DFT results

* Sc3C2F in P-3m1, P-3m1 order with 17% unlike pairs: WC (remark: doubtful: it includes the strain energy of another functional's geometry) relative energy vs. the P-3m1 ordering with 33% heteroatomic pairs 308.6 meV/atom
* SnSiO4 in Cmmm, orthorhombic, ε_biax = +1.5% in the (001) plane, all other strains zero: PBEsol lowest zone-center optical phonon frequency (negative if imaginary) 150.8 cm^-1, mean high-frequency relative permittivity 4.202
* anatase-type SnO2, -2% uniaxial deformation along [110]: rigid-ion Morse (force field) elastic strain energy 3.161 meV/atom, applied uniaxial stress (σ > 0 for tension) -3.790 GPa
* ZnPtTaLu in P4mm, tetragonal, using the ScTaPtZn cell parameters: r2SCAN density of electronic states g(E) within roughly 0.2 eV on either side of the Fermi level 0.603 states/eV per atom, average Fermi velocity 4.262 10⁵ m/s
* AlInPBr in P4mm, tetragonal: PET-OMat-S (machine-learned potential) (remark: doubtful: it includes the strain energy of another functional's geometry) E_form -0.23 eV per atom
* AlIn6As4Sb3 in Imm2, orthorhombic: SevenNet-l3i5+D3(BJ) (machine-learned potential) cell volume per atom 30.4 A^3/atom
* TiNiSi4 in R-3m: MACE-MPA-0 (machine-learned potential) Hill-averaged shear modulus G_H 64.16 GPa, modulus of elasticity (Hill average) 160.9 GPa, elastic stiffness c11 167.5 GPa, elastic stiffness c12 74.20 GPa, elastic stiffness c13 60.24 GPa, elastic stiffness c33 270.3 GPa
* NiCoSi4 in R-3m, rhombohedral, +3% [0001] uniaxial strain, lateral dimensions fixed: PBEsol density of electronic states g(E) within roughly 0.2 eV on either side of the Fermi level 0.193 states/eV per atom, elastic strain energy 10.11 meV/atom
* Co3RuSi4 in R3, rhombohedral, +1.5% biaxial strain parallel to (0001): CHGNet 0.3.0 (machine-learned potential) elastic strain energy 3.594 meV/atom, mean biaxial stress (tension positive) 3.191 GPa
* delta3-MoN, +2% [0001] uniaxial strain, lateral dimensions fixed: PBE calculated VBM–CBM gap 0.00 eV [experiment: unstrained MoN (P63mc): band gap 0 eV (a metal, no gap)]
* MoW4NbC6 in P-6m2, hexagonal, -2% biaxial strain parallel to (0001): revPBE density of electronic states g(E) within roughly 0.4 eV on either side of the Fermi level 0.253 states/eV per atom
* V2FeMnO6 in R3, rhombohedral: PBE+U cell volume per atom 10.8 A^3/atom